First-principles data

Pb2LaTaO6 (R-3) | r²SCAN | average electron effective mass: 0.47 m_0
intermetallic MoNb6Au (Amm2, #38) | PET-MAD-S 1.6 (machine-learned potential) | lowest zone-centre optic mode frequency (negative when imaginary): 91.07 cm^-1
intermetallic RuCo4Cu4 (I4/mmm, #139) | r²SCAN | electronic density of states near the Fermi level (within about 0.2 eV): 0.731 states/eV per atom | DOS spin polarization near E_F: -56.22 % | maximum site-projected spin moment: 1.999 μB
tetragonal CsO2, (001) biaxial strain, ε = +1.2% | PBEsol (remark: doubtful: the average over energy may be far from the value at the Fermi level itself, and can even change the other way) | electronic density of states near the Fermi level (within about 0.2 eV): 2.201 states/eV per atom
Lu4P3Bi (Pm-3m, #221) | vdW-DF2 | bulk modulus B_0: 72 GPa
Mo2Se3Te (R3m, #160) | optB88-vdW | calculated energy band gap: 0.57 eV [expt.: Mo2Se3Te (alloy, P63/mmc): optical gap = 1.42 eV (1 layer, photoluminescence peak)]
vanadium zirconium platinum sulfide VZr2Pt2S10 (P-3m1, #164) | PBEsol+DMFT | calculated energy band gap: 0.00 eV
K2TeI6 (R-3, #148) | rVV10 (remark: doubtful) | hole effective mass (harmonic mean over directions): 1.270 m_0
NbScCaBaO6 (R3, #146), lattice parameters set to BaSrScNbO6 values | PBEsol (remark: doubtful: this method may have relaxed the cell to another structure than the given one) | hole effective mass (harmonic mean over directions): 2.837 m_0
intermetallic BaAg2 (P6/mmm, #191) | PET-OMAD-S (machine-learned potential) | lowest zone-centre optic mode frequency (negative when imaginary): 69.31 cm^-1
RuK2O2F4 (C2/m, #12) | r²SCAN (remark: doubtful) | average electron effective mass: 6.14 m_0
C4H11NO2S (Pmn21, #31) | r2SCAN+D3(BJ)-ATM | hole effective mass (harmonic mean over directions): 1.506 m_0
sodium calcium lutetium hydride NaCaLuH6 (P-6, #174) | PET-OMat-S+D3(BJ) (machine-learned potential) | isotropic shear modulus μ (Hill approximation): 40.58 GPa | Hill-averaged Young's modulus: 95.61 GPa | elastic tensor component C11: 91.12 GPa | elastic tensor component C12: 21.65 GPa | elastic tensor component C13: 23.34 GPa | elastic tensor component C33: 133.1 GPa
intermetallic Zn2RhAl3 (R-3m, #166), 10 GPa | r²SCAN | V/N: 14.2 Å³/atom
intermetallic Zr8W (I4/mmm, #139) | MACE-MPA-0 (machine-learned potential) | lowest zone-centre optic mode frequency (negative when imaginary): -36.00 cm^-1
Na3CrH6 (C2/m), -1.5% biaxial strain in the (001) plane, other dimensions held | HSE06+BSE | median optical excitation energy: 6.129 eV
In3B2SbAs4 (Imm2, #44) | r²SCAN | V/N: 23.1 Å³/atom
HgAg2SiS3Te (Cm, #8), (010) biaxial strain, ε = +1% | r²SCAN | strain energy per atom: 1.253 meV atom⁻¹ | average in-plane normal stress (+ tensile, − compressive): 0.854 GPa
GaCu8Ca4GeAs6 (I-42m, #121) | PET-OMAD-S (machine-learned potential) | E_form: -0.52 eV atom⁻¹
LuRuZn4 (F-43m) | HSE06 | bulk modulus B_0: 120 GPa
Sc3Pd2Hg (P4/mmm) | r²SCAN | E_form: -0.79 eV atom⁻¹
Pb5Ge4Si7 (Pm, #6) | PBEsol | electronic density of states near the Fermi level (within about 0.4 eV): 0.227 states/eV per atom
niobium vanadium oxide NbVO5 (P4/nmm, #129) | r²SCAN (remark: doubtful) | average electron effective mass: 0.98 m_0
SrMoS3 (Pm-3m), at 1.5 GPa | r2SCAN+SOC | V/N: 21.1 Å³/atom
Ba2CoAgN (P4/mmm) | PBEsol | electronic density of states near the Fermi level (within about 0.2 eV): 0.455 states/eV per atom | isotropic shear modulus μ (Hill approximation): 31.20 GPa | Hill-averaged Young's modulus: 80.42 GPa | elastic tensor component C11: 107.5 GPa | elastic tensor component C12: 24.79 GPa | elastic tensor component C13: 24.23 GPa
Fe2NiAlC (P4/mmm) | r²SCAN (remark: doubtful) | bulk modulus B_0: 182 GPa
potassium strontium arsenide KSrAs (P4/nmm, #129) | HSE06 | calculated smallest direct gap: 1.626 eV | hole effective mass (harmonic mean over directions): 0.907 m_0 | median optical excitation energy: 4.166 eV
Cs2KInH4 (Cm) | EV93 | calculated smallest direct gap: 1.786 eV
intermetallic Fe7Pt (Cmmm, #65), (010) biaxial strain, ε = +2% | PBEsol | net spin moment: 2.11 μ_B/atom
ZnB2SiO6 (R-3, #148) | DD-r2SCANH | calculated energy band gap: 8.91 eV
intermetallic Y3Ru2Zn4 (C2/m, #12), (001) biaxial strain, ε = +1% | HSE06 | V/N: 19.8 Å³/atom
cadmium magnesium copper arsenide Cd3Mg2Cu2As4 (P-3m1, #164) | r²SCAN | E_form: -0.20 eV atom⁻¹